Mo₄SSe₃Te₄ [P3m1], under biaxial strain of +1.6% in the (0001) plane; PBE+D3(BJ); volume: 21.9 Å³/atom
InGaPAs [R3m], +1.5% uniaxial strain along [0001]; GFN1-xTB (tight binding); volume: 24.6 Å³/atom
Mg₂PBr [R3m]; SevenNet-0 (machine-learned potential); volume: 27.4 Å³/atom
α-lithium nitride, under biaxial strain of -1% in the (0001) plane; SevenNet-l3i5+D3(BJ) (machine-learned potential); volume: 10.4 Å³/atom; vs expt.: unstrained Li3N (P6/mmm): volume 11.36 Å³/atom (diffraction)
rocksalt silver monofluoride [Fm3̄m]; PET-MAD-S 1.6 (machine-learned potential); volume: 14.9 Å³/atom; vs expt.: volume 14.89 Å³/atom (diffraction)
platinum palladium silicide (PtPdSi₂) [P2₁/m]; DFT (PBEsol); volume: 14.7 Å³/atom
titania (TiO₂) [P6₂22]; DFT (PBE); volume: 20.0 Å³/atom; vs expt.: TiO2 (P42/mnm): volume 10.41 Å³/atom (diffraction)
HfPtSSe3 [P3m1]; PBE+D3(BJ); volume: 22.0 Å³/atom
stannite copper cadmium tin selenide; PET-MAD-S 1.6 (machine-learned potential); volume: 24.6 Å³/atom; vs expt.: volume 24.26 Å³/atom (diffraction)
gold copper iodide (AuCu₂I₃) [P3m1]; PET-OMAD-S (machine-learned potential); volume: 28.3 Å³/atom
dimanganese trioxide (Mn₂O₃) [R3̄c], NM calculation; DFT (PBEsol); volume: 8.4 Å³/atom; vs expt.: Mn2O3 (Ia-3): volume 10.44 Å³/atom (diffraction)
SnSi₂C₃ [P3m1], under biaxial strain of -2% in the (0001) plane; PET-OMAD-S (machine-learned potential); volume: 12.0 Å³/atom